Computed values

Compound & Space group & System & Method & Remark & Highest optical phonon frequency at Γ [1/cm] & measured \\
\hline
Fe₂Co₃Ni₃ & P4̄m2 & - & MEAM (force field) & without LO-TO splitting & 301 & - \\
Ge₂Y₂Te₅ & P3̄m1 & -0.75% equibiaxial strain in (0001) & rVV10 & without LO-TO splitting & 185 & - \\
ordered Ta₀.₅Nb₁.₅AsN & Pmm2 & - & DFT-PBEsol & without LO-TO splitting & 510 & - \\
ordered GaTe₀.₅Se₀.₅ & R3m & -3.6% (0001) biaxial strain, out-of-plane dimension fixed & rev-vdW-DF2 & without LO-TO splitting & 297 & - \\
Ti₃AlN & Pm3̄m & under uniaxial strain of +1.5% in the [110] direction & MACE-MPA-0+D3(BJ) (machine-learned potential) & without LO-TO splitting & 534 & - \\
LiRuGa₂ & Fm3̄m & - & DFT-PBE & without LO-TO splitting & 384 & - \\
ordered In₀.₇₅Ga₀.₂₅Se & P3m1 & - & PBE+D3(BJ) & without LO-TO splitting & 257 & - \\
copper(II) sulphide & P4₂/mmc & under an applied pressure of 5 GPa & DFT-PBE & without LO-TO splitting & 354 & CuS (hexagonal covellite, P63/mmc): highest zone-centre phonon 474.6 cm⁻¹ (powder, nanostructure, Raman spectroscopy) \\